With PBEsol, we obtain for a (101̄0)-oriented MgCdZnTe₃ surface in P6₃mc, hexagonal (d_slab = 11.6 Å) a CBM depth below vacuum of 3.8 eV.

With HSE06, we obtain for a two-dimensional crystal of InTe in P6₃/mmc, hexagonal (thickness of 2 layers) a calculated direct gap Eg,dir of 1.668 eV. In experiments on InTe (P63/mmc), the band gap is 2.1 eV (film, 1 layer, scanning tunnelling spectroscopy).

With r2SCAN, we obtain for a film, in (110) orientation, of FeN (≈9 Å thick, Fe → Al substitution at the outermost Fe sites) a vacuum work function of 4.6 eV.

With LDA, we obtain for a (1 0 0)-oriented Si₃C₂Ge surface in Imm2, orthorhombic (d_slab = 4.9 Å) a vacuum work function of 5.2 eV.